Mn3Co3Si2 (P-4m2) was studied in PET-OMat-S (machine-learned potential), where its formation energy equals -0.3 eV per atom.
Ga2SSe (No. 160) was studied in PBE+D3(BJ) (remark: without LO-TO splitting), where its highest zone-center phonon equals 340 cm⁻¹. When GaSe0.5S0.5 (alloy, layered hexagonal, P63/mmc) is measured, the highest zone-centre phonon is 340 cm⁻¹ (Raman spectroscopy).
Within PET-OMAD-S+D3(BJ) (machine-learned potential), Mo3S8W (No. 187) (-0.75% uniaxial strain along [11-20]) is found to have an energy relative to the unstrained cell of 0.645 meV/atom and a uniaxial stress, positive in tension of -1.717 GPa.
sillimanite (Al2O5Si) (+3% biaxial strain in the (100) plane) was studied in SevenNet-0 (machine-learned potential), where its volume equals 11 Å³ per atom. In the lab, unstrained Al2O5Si (Pnma) shows a volume of 10.38 Å³/atom (298 K, diffraction).
AgCuIn2Pt4 (No. 123) was studied in DFT-PBE, where its volume equals 17 Å³ per atom.
perovskite lanthanum titanium trioxide (No. 62) (-1.5% biaxial strain in the (001) plane) was studied in DFT-PBEsol, where its lattice constant a equals 5.496 Å, its lattice constant b equals 7.717 Å, its lattice constant c equals 5.599 Å, its density equals 6.567 g/cm³, its mean distance to the nearest neighbour equals 2.075 Å and its shortest distance from O to its first shell of neighbours equals 1.966 Å. As measured, LaTiO3 (orthorhombic perovskite, GdFeO3-type, Pnma) has a = 5.644, b = 5.588, c = 7.901 Å (8 K, Pbnm setting, high-resolution neutron powder diffraction, on the paper's own axes).
Al2LaO6Sc (No. 123) was studied in DFT (LDA), where its electron effective mass equals 0.72 electron masses.
Within GFN1-xTB (tight binding), Co3NiSi8 (No. 65) is found to have a volume of 14 Å³ per atom.
Within DFT-PBEsol, NaSb (P4/mmm) (remark: without LO-TO splitting) is found to have a highest zone-center phonon of 182 cm⁻¹.
Within DFT-PBE, C5GeSi4 (No. 8) (at 8 GPa) (remark: doubtful) is found to have an electron effective mass of 0.30 electron masses.
CClLaN2 (No. 11) was studied in DFT-PBEsol, where its theoretical smallest direct gap equals 3.623 eV.
HZO (No. 115) was studied in optB86b-vdW, where its volume equals 11 Å³ per atom.
Within DFT-PBEsol, Hf2N2O (No. 8) is found to have a theoretical smallest direct gap of 2.043 eV.
Within DFT-PBE, NdV3P3 (Pmc21) (remark: 4f levels left out) is found to have a theoretical gap between filled and empty bands at the mesh's k-points, which can be wider than the band gap (0 if under 0.1 eV) of 0.00 eV.
Within DFT-PBEsol, Ge2Si3 (No. 44) (+1% uniaxial strain along [001]) is found to have a hole mass (harmonic mean over directions) of 0.163 m_e, an energy relative to the unstrained cell of 0.703 meV/atom and a uniaxial stress, positive in tension of 1.118 GPa.
cubic rubidium lead bromide (No. 221) (on the lattice of CsPbBr3) was studied in MACE-MPA-0 (machine-learned potential), where its bulk modulus equals 19 GPa.